Compound  Symmetry  Case  Functional  Remark  Result  expt.
C2H4Sb4  P21/c  -  r²SCAN+D3(BJ)  -  mean density of states in a window of roughly ±0.4 eV centred on E_F 0.140 states/eV per atom  -
KVS2O8  C2/m  -  rMGGAC  -  largest local spin magnetic moment μ_spin 1.874 μB  -
CuHf3  #221  -  LAK  doubtful: it includes the strain energy of another functional's geometry  formation energy per atom 0.2 eV per atom  -
brookite TiO2  -  (001) plane strained biaxially by -1.5%  CHGNet 0.3.0 (machine-learned potential)  -  volume per atom 11 Å3/atom  unstrained TiO2 (Pbca): volume 10.72 Å³/atom (diffraction)
BiCaAsO6  #149  -  SevenNet-0 (machine-learned potential)  -  volume per atom 14 Å3/atom  -
CFN  #107  at a pressure of 4 GPa  rVV10  without LO-TO splitting  highest-frequency Γ mode without LO–TO splitting 2288 cm-1  -
Zn2Si2P3As  #5  -  LDA  -  theoretical direct gap E_g,dir 1.145 eV  -
Mn3SeO8  #3  -  PBEsol  not the ground state  volume per atom 10 Å3/atom  -
NiRhSi3Ge  #6  -  LDA  doubtful: the average over energy may be far from the value at the Fermi level itself, and can even change the other way  mean density of states in a window of roughly ±0.4 eV centred on E_F 0.263 states/eV per atom  -
Ce2O2Cl5  #65  -  MS0  -  volume per atom 27 Å3/atom  -
Cu5Ni7  P3m1  -  MN15-L  -  mean density of states in a window of roughly ±0.4 eV centred on E_F 0.963 states/eV per atom; spin polarization P close to the Fermi level -69.35 %; largest local spin magnetic moment μ_spin 0.836 μB  -
Mo4VSc  #12  -  RPA@r²SCAN  -  formation energy per atom 0.0 eV per atom  -